First-principles data

According to PBE+D3(BJ), Nb$_{3}$TaS$_{4}$Se$_{4}$ (space group P3m1) has a volume of 20 Å³ per atom.
Measurements on SrO2 (I4/mmm) at ambient pressure find a volume of 13.76 Å³/atom (diffraction). According to rev-vdW-DF2, strontium peroxide (space group Cmmm) (P = 4 GPa) has a volume of 14 Å³ per atom.
According to MACE-MPA-0 (machine-learned potential), AlNaTe$_{2}$ (space group I4/mcm) has a volume of 30 Å³ per atom.
Measurements on LaCoO3 (Pm-3m) at ambient pressure find a volume of 11.15 Å³/atom (diffraction). At the PET-OMat-S (machine-learned potential) level, cubic perovskite lanthanum cobaltite (P = 1.5 GPa) shows a volume of 11 Å³ per atom.
At the PBEsol level, TiSi$_{2}$O$_{6}$ (space group C222) ((001)-plane biaxial strain: -2%) shows a volume of 16 Å³ per atom.
According to PET-OMat-S (machine-learned potential), LaAl (space group Pm-3m) has a volume of 27 Å³ per atom.
According to PET-OMat-S (machine-learned potential), Fe3CoB2 (space group Fmm2) (-1.6% biaxial strain in the (010) plane) has a volume of 9 Å³ per atom.
As measured, MgF2 (P42/mnm) has a volume of 10.87 Å³/atom (diffraction). At the TPSS level, rutile magnesium fluoride (space group P4$_{2}$/mnm) (relaxed from the rutile structure) shows a volume of 11 Å³ per atom.
Measurements on FeCo (Pm-3m) find a volume of 11.66 Å³/atom (diffraction). According to WC, B2 FeCo (space group Pm-3m) has a volume of 11 Å³ per atom.
At the PBE level, ZrBaCs$_{2}$S$_{4}$ (space group P-3m1) (P = 1 GPa) shows a volume of 30 Å³ per atom.
At the PBEsol level, Mo$_{3}$W$_{4}$Ta (space group Cmmm) shows a volume of 16 Å³ per atom.
According to MACE-MPA-0 (machine-learned potential), Ni$_{2}$TiBaSb$_{2}$ (space group R3m) (under uniaxial strain of -2% in the [0001] direction) has a volume of 23 Å³ per atom.